DFT results

Mg5ZnO6 in C2/m, #12; DD-RSH-CAM; theoretical band gap by DD-RSH-CAM: 7.44 eV
GaSb-I; DD-RSH-CAM; theoretical band gap by DD-RSH-CAM: 1.11 eV [observed: band gap 0.72 eV (zinc blende, 300 K, optical absorption)]
GaAl2N3 in Cm; DD-RSH-CAM; theoretical band gap by DD-RSH-CAM: 5.44 eV [observed: GaAl2N3 (alloy, P63mc): band gap 4.87 eV (film, optical transmittance and reflectance)]
Y6WO12 in R-3, #148; DD-RSH-CAM; theoretical band gap by DD-RSH-CAM: 5.74 eV
Pb5Bi2Te8 in P-3m1; DD-RSH-CAM; theoretical band gap by DD-RSH-CAM: 0.85 eV
NaGaO2 in Pna21; DD-RSH-CAM; theoretical band gap by DD-RSH-CAM: 6.97 eV
AlSiCN in P3m1, #156; DD-RSH-CAM; theoretical band gap by DD-RSH-CAM: 4.98 eV
chalcopyrite MgGeP2; DD-RSH-CAM; theoretical band gap by DD-RSH-CAM: 2.23 eV [observed: MgGeP2 (sphalerite, F-43m): band gap 2.0 eV]
Zn3(AsO4)2 in P21/c, #14; DD-RSH-CAM; theoretical band gap by DD-RSH-CAM: 6.73 eV
Li2TeO4 in P4122, #91; DD-RSH-CAM; theoretical band gap by DD-RSH-CAM: 6.66 eV
Ba2Sr(PO4)2 in R-3m, #166; DD-RSH-CAM; theoretical band gap by DD-RSH-CAM: 9.27 eV
double perovskite Sr2AlTaO6 in Fm-3m, #225; DD-RSH-CAM; theoretical band gap by DD-RSH-CAM: 6.58 eV
TlNdTe4 in P4/nbm, #125; DD-RSH-CAM (remark: 4f levels left out); theoretical band gap by DD-RSH-CAM: 0.51 eV
pseudowollastonite-type SrSiO3; DD-RSH-CAM; theoretical band gap by DD-RSH-CAM: 8.96 eV
ordered Mg0.5Zn0.5S in Pna21, #33; DD-RSH-CAM; theoretical band gap by DD-RSH-CAM: 4.85 eV
BeCdGe2As4 in I-4; DD-RSH-CAM; theoretical band gap by DD-RSH-CAM: 1.02 eV